DFT results

Compound; Symmetry; Theory; Volume per atom [Å3/atom]; measured
tetragonal SbTaO4; No. 88; r²SCAN; 12.7; SbTaO4 (Pnna): volume 13.37 Å³/atom (diffraction)
trigonal In2Al4P5As; No. 156; r²SCAN; 22.6; -
Sc2Y; I4/mmm; LDA; 24.6; -
stannite BeCu2SnS4; -; LDA; 17.4; -
rhombohedral In3Ga3AlAs7; No. 160; MACE-MPA-0 (machine-learned potential); 26.2; -
tetragonal ScPS; No. 129; PET-OMat-S (machine-learned potential); 16.7; -
rhombohedral ordered Ba0.5Ca0.5S; No. 166; PBEsol+D3; 26.5; -
orthorhombic Ca2AgZn2; No. 71; PBEsol; 22.3; -
CsI; P63/mmc; PET-OMAD-S (machine-learned potential); 69.2; CsI (Pm-3m): volume 47.62 Å³/atom (diffraction)
Heusler TiCo2Sn; -; MS1; 13.9; volume 14.02 Å³/atom (diffraction)
rhombohedral CdHg3Se3Te; No. 160; vdW-DF3-opt1; 30.6; -
monoclinic Hf2Sn2Se5S3; No. 8; r2SCAN+D3(BJ); 24.9; -